| compound | space group | system | theory | volume per atom [Å^3/atom] | experimental value |
|---|---|---|---|---|---|
| SrNbNiAs2 | I-4m2, No. 119 | - | r2SCAN+rVV10 | 21 | - |
| Ta2NbWRu2 | Cmmm, No. 65 | - | HSEsol | 16 | - |
| NiCu2Zn3 | P4/mmm, No. 123 | - | DFT-HSE06 | 13 | - |
| PtAl6 | C2/m, No. 12 | - | r2SCAN+SOC | 15 | - |
| Zr4NiCu | I422, No. 97 | - | MACE-MPA-0 (machine-learned potential) | 19 | - |
| MoGaO4 | Cmmm, No. 65 | - | DFT-HSE06 | 10 | - |
| Cu3Sn | P63/mmc | +2% biaxial strain in the (0001) plane | DFT-HSE06 | 15 | unstrained Cu3Sn (Cmcm): volume 14.29 Å³/atom (293 K, diffraction) |
| SrMg2P2O8 | P-3, No. 147 | - | mBEEF | 14 | - |
| HfNbTi2C4 | P2/m | - | optB86b-vdW | 11 | - |
| ZrGeO4 | Cmmm, No. 65 | biaxial ε∥ = -0.75%, (010) plane | TPSS | 11 | unstrained ZrGeO4 (I41/a): volume 10.41 Å³/atom (diffraction) |
| Sc3BiSbTe | C2/c | - | DFT-HSE06 | 26 | - |
| Pb3SeTe2 | P-3m1 | - | DFT-PBEsol | 32 | - |